DFT results

When Nd3YSe6 (R3) is calculated with DFT-HSE06 (remark: 4f levels left out), the theoretical band gap is 2.81 eV.
We ran r2SCANh on Na2Zn7Sn2As8 (P-4m2) and found that its theoretical band gap is 0.56 eV.
When LaHg11 (I41/amd) is calculated with DFT-r2SCAN, the magnetic moment is 0.00 μB per atom.
When Ti3O3N2 (Cmcm) is calculated with DFT-r2SCAN (remark: no self-trapped carrier was found), the electron self-trapping energy is 0.00 eV and the self-trapping energy of an electron on a metal or metalloid is 0.00 eV.
When the (311) facet of TiFeOs2Al2 (Cmmm) is calculated with DFT-r2SCAN, the surface energy is 2.40 J/m².
We ran DFT-r2SCAN on the (0001) facet of MnSb2O6 (P-31m) and found that its ionization energy is 5.90 eV.
When Ta4Ir5Al (P2/m) is calculated with DFT-r2SCAN, the formation energy is -0.69 eV per atom.
When Ru9Rh6PdAu8 (P-62m) is calculated with DFT-r2SCAN, the volume is 14.9 Å³ per atom.
We ran DFT-HSE06 on MgTa2O6 (Pbcn) and found that its theoretical band gap is 4.76 eV. When MgTa2O6 (P42/mnm) is measured, the band gap is 4.28 eV (absorption edge in optical transmission).
When CsSc2Zr2N5 (P21/m) is calculated with DFT-r2SCAN, the magnetic moment is 0.00 μB per atom.
When Hf3Tl2C2 (P-3m1) is calculated with DFT-r2SCAN, the mean surface energy of the equilibrium shape is 1.15 J/m², the share of the equilibrium shape on its main form of face is 44 %, the flatness of the equilibrium shape is 2.02, the elongation of the equilibrium shape is 1, the sphericity of the equilibrium shape is 0.80 and the formation energy of a 5 nm particle is -0.492 eV per atom.
We ran r2SCAN+U on SrCa7PbCu7F32 (P2) (remark: the magnetic order is undecided) and found that its largest atomic moment is 0.80 μB, its magnetisation is 0.02 T and its lead of parallel spins over the best other order is 0.0 meV per magnetic atom.
We ran the study of a defect (r2SCAN+rVV10, against HSE06's band edges) on silicon on the phosphorus site in AgPS3 (C2/m) and found that its defect's formation energy in mid-gap, under the growth that favours it is 0.30 eV.
We ran DFT-r2SCAN on Bi3GeVMoO12 (P21/m) and found that its volume is 15.6 Å³ per atom.
When Ba3SrZrW3O6N6 (Cc) is calculated with r2SCAN+rVV10, the bulk modulus is 134 GPa.
We ran r2SCAN+rVV10 on the (102) facet of Tl3NdSe3 (P21/m) and found that its surface energy is 0.22 J/m².
When Ca3ZnO4 (P63mc) is calculated with DFT-r2SCAN, the magnetic moment is 0.00 μB per atom.
When Hf3NiSb7 (Pnma) is calculated with DFT-r2SCAN, the formation energy is -0.43 eV per atom.
When KGaTa4Te4 (Immm) is calculated with r2SCAN+rVV10, the density is 8.31 g/cm³, the energy above competing phases is -31 meV/atom, the cohesive energy is 5.30 eV/atom and the states at Fermi level is 0.25 per eV per atom.
When Ga2S3 (I-42d) is calculated with DD-RSH-CAM with spin-orbit coupling, the theoretical excess of the least direct gap over the band gap by DD-RSH-CAM is 0.00 eV.
When CaPbS2 (I41/amd) is calculated with QSGW with the vertex, the band gap by QSGW with the vertex is 2.45 eV and the least direct gap by QSGW with the vertex is 2.48 eV.
When the (101) facet of Li2Mg3W5N10 (Cmcm) is calculated with the study of adsorption in HSE06 (starting from r2SCAN's structures), the adsorption energy of H by HSE06 is -1.10 eV, the adsorption energy of Cl by HSE06 is -2.67 eV and the adsorption energy of H less that of Cl by HSE06 is 1.57 eV.
We ran DFT-r2SCAN on the (0001) surface of In2Hf7N8 (P-6m2) and found that its surface energy is 0.27 J/m².
We ran HSE06+TS (on r2SCAN+D4's structures) on LiBiO2(OH)2 (C2/m) (scheme: MBD-FI, parts: layers) (remark: unreliable with an alkali metal) and found that its exfoliation energy in HSE06+TS is 67.1 meV/Å².